DFT results

## LiAg2Al (P4/mmm), ordered P4/mmm structure with 67% unlike-atom pairs
PBE results
volume: 15.9 Å³/atom
expt.: LiAg2Al (Fm-3m): volume = 15.74 Å³/atom (diffraction)

## NaLaZr2O6 (Pmma), biaxial ε∥ = +1.2%, (010) plane
CHGNet 0.3.0 (machine-learned potential) results
volume: 14.1 Å³/atom

## PtPdNi2Si4 (Pm), -0.75% strain applied along the [010] axis
PET-MAD-S 1.6 (machine-learned potential) results
volume: 13.5 Å³/atom

## AlB2N3 (P-3m1)
LDA results
volume: 10.1 Å³/atom

## alpha-aluminium
PBEsol results
volume: 16.2 Å³/atom
expt.: volume = 16.41 Å³/atom (diffraction)

## AgCuAl2 (P-6m2)
EAM (force field) results
remark: doubtful: it relaxed to a cell whose proportions differ from the given one's by over 8%
volume: 15.6 Å³/atom

## niobium oxide tribromide (NbOBr3) (C2/m)
r2SCAN+D3(BJ) results
volume: 24.7 Å³/atom

## PbSi4C7 (P-6), at 3 GPa
PET-OMat-S+D3(BJ) (machine-learned potential) results
volume: 12.4 Å³/atom

## FeNiTi2O6 (R3), biaxial ε∥ = +1%, (0001) plane
PBE results
volume: 10.5 Å³/atom

## ordered W0.5Mo0.5N (Pmma), +3% strain applied along the [010] axis
PBE results
volume: 10.3 Å³/atom

## Cu2Al3 (P-3m1)
EAM (force field) results
volume: 16.0 Å³/atom

## Pd (Fm-3m), -3% biaxial strain in the (110) plane
MEAM (force field) results
volume: 14.4 Å³/atom
expt.: unstrained Pd (Fm-3m): volume = 14.75 Å³/atom (diffraction)